BrCIP₂Sr₂ (Cm) / LDA / average electron effective mass: 1.56 m_0
Hf₂In₆LaZn₃ (C2/m) / GGA-PBEsol / bulk elastic modulus: 82 GPa
Ga₂Se₂Te (I4₁md), (110) plane strained biaxially by -4.5% / HSE (remark: without LO-TO splitting) / maximum zone-center phonon frequency (no LO-TO splitting): 294 1/cm
CaClNSr (P-6m2) / PET-MAD-S 1.6 (machine-learned potential) / bulk elastic modulus: 55 GPa
Ti3O (R-3c), on the lattice of Zr3O / r2SCAN+SOC / density of electronic states g(E) within roughly 0.2 eV on either side of the Fermi level: 0.765 states/eV per atom
NiGaSn (F-43m) / r²SCAN / lattice parameter a: 5.910 Å / density ρ: 7.953 g cm⁻³ / average distance from each atom to its closest neighbor: 2.559 Å
HfSe (I4₁md) / vdW-DF3-opt1 / calculated E_g: 0.00 eV
AgAuNa₂Se₂ (P-6m2) / HSE / calculated E_g: 0.00 eV
BaMn2Bi2 (I4/mmm), at 1.5 GPa / GGA-PBEsol / density of electronic states g(E) within roughly 0.2 eV on either side of the Fermi level: 0.152 states/eV per atom / highest spin moment of any atom: 3.752 Bohr magnetons [experimental value: BaMn2Bi2 (ThCr2Si2-type, I4/mmm) at ambient pressure: ordered moment = 3.83 μB (single crystal, for Mn, 4 K, single-crystal neutron diffraction)]
Ag₃BaLu₂ (P4/mmm) / HSE / wavenumber of the lowest-lying optical phonon at the Brillouin zone centre (negative if imaginary): 41.14 1/cm
Al₄Ni₂TaTi (Pmm2), -3% axial strain in the [001] direction / optPBE-vdW / calculated E_g: 0.00 eV
At₃Ga₂ (I4₁/amd) / GGA-PBEsol (remark: without LO-TO splitting) / maximum zone-center phonon frequency (no LO-TO splitting): 122 1/cm
Fe₅Mn (P2/m) / HSE / density of electronic states g(E) within roughly 0.4 eV on either side of the Fermi level: 0.410 states/eV per atom / spin polarization near E_F: -42.68 % / highest spin moment of any atom: 3.937 Bohr magnetons
altaite (PbTe), +1.2% axial strain in the [111] direction / r²SCAN / lattice parameter a: 6.544 Å / density ρ: 7.937 g cm⁻³ / average distance from each atom to its closest neighbor: 3.272 Å / minimum first-shell distance around Pb: 3.272 Å / maximum distance from Pb to its first-shell neighbors: 3.272 Å / avg. transverse strain ε_T: -0.398 % [experimental value: unstrained PbTe (Fm-3m): a = 6.454 Å (300 K); unstrained PbTe (altaite, Fm-3m): density = 8.15 g/cm³ (298 K)]
Cs4OI2 (I4/mmm) / AM05 / mean atomic volume: 47.8 Å^3/atom
MgZrCuAg (F-43m) / GGA-PBEsol / mean atomic volume: 17.2 Å^3/atom
FeCoSn2Si2 (C2) / HSE / calculated E_g: 0.00 eV
La₃O₁₀Pd₄Y (Pm) / r²SCAN / maximum zone-centre phonon frequency ω_max of the modelled cell: 584.4 1/cm / enthalpy of mixing ΔH_mix from the P42/m end members La₂Pd₂O₅ and Y₂Pd₂O₅: 5.889 meV/atom
AuCsF₆ (R-3), (10-10) plane strained biaxially by -1% / GGA-PBEsol (remark: without LO-TO splitting) / maximum zone-center phonon frequency (no LO-TO splitting): 614 1/cm [experimental value: unstrained AuCsF6 (R-3): highest zone-centre phonon = 640 cm⁻¹ (powder, infrared absorption)]
AgCdO₄P (I-4) / r²SCAN / total (electronic + ionic) dielectric constant: 7.4
Ni₂O₇PbSn₂ (I4/mmm), at the lattice parameters of BaNi₂Sn₂O₇ / GGA-PBEsol (remark: without LO-TO splitting) / maximum zone-center phonon frequency (no LO-TO splitting): 746 1/cm
BaO₂ (Cmcm), -3.6% axial strain in the [010] direction / GGA-PBEsol (remark: without LO-TO splitting) / maximum zone-center phonon frequency (no LO-TO splitting): 893 1/cm [experimental value: unstrained BaO2 (I4/mmm): highest zone-centre phonon = 843 cm⁻¹ (powder, Raman)]
AsBiO₈Ta₂ (P-1) / GGA-PBEsol / hole effective mass (harmonic mean over directions): 1.244 m_0 / G_H: 51.13 GPa / VRH Young's modulus: 125.7 GPa / maximum zone-centre phonon frequency ω_max of the modelled cell: 901.4 1/cm / Voigt-Reuss-Hill Poisson ratio ν_VRH: 0.229 / polycrystalline longitudinal sound velocity: 4.235 km s⁻¹
CI₂N₂Sr₂ (C2/m), at the lattice parameters of Ba₂CN₂I₂ / LDA / calculated direct gap E_g,dir: 3.479 eV
AlAs₈GaIn₆ (R3m) / r²SCAN / density ρ: 5.315 g cm⁻³ / average distance from each atom to its closest neighbor: 2.569 Å / lattice parameter a: 4.242 Å / c-axis length: 83.29 Å / mean distance d_avg of the 4 nearest atoms from the As site: 2.600 Å
Au₃LiY₄ (P4/mmm), (001) plane strained biaxially by +2.4% / HSEsol / wavenumber of the lowest-lying optical phonon at the Brillouin zone centre (negative if imaginary): 36.56 1/cm
GdLuO₄ (Cm) / TM / net magnetic moment μ: 1.17 μB per atom
ClF (P2₁/c), under 1.5 GPa pressure / HSE06+D3 (remark: doubtful: two programs disagree under rVV10) / volumetric strain: -14.02 %
Sn2Si3 (Imm2) / LDA / mean atomic volume: 24.4 Å^3/atom
CuNiP₂Y (I-4m2), at the lattice parameters of CaCuNiP₂ / HSE12s+SOC / calculated E_g: 0.00 eV
GaSi₂Zr (I4/mmm) / PET-OMAD-S (machine-learned potential) / ΔE_f: -0.45 eV atom⁻¹
HfRuTiZn (I4/mmm) / PET-MAD-S 1.6 (machine-learned potential) (remark: without LO-TO splitting) / maximum zone-center phonon frequency (no LO-TO splitting): 242 1/cm